Within r2SCAN, cristobalite-type BPO4 (I-4) is found to have a lattice constant a of 4.357 Å and a lattice constant c of 6.661 Å. In experiments on it, a = 4.341, c = 6.653 Å (H0_7).
Within r2SCAN, CaB6 (Pm-3m) is found to have a lattice constant a of 4.135 Å. Experiment gives it a = 4.152 Å (CaB6 type, 300 K, X-ray diffraction).
Within rev-vdW-DF2, Pb2VO2(SeO3)2Cl (P21) is found to have a formation energy of -1.45 eV per atom.
Within HSE06+D3, beta-cadmium diphosphide (P4_32_12) is found to have a volume of 22.4 Å³ per atom. When it is measured, the volume is 23.04 Å³/atom (diffraction).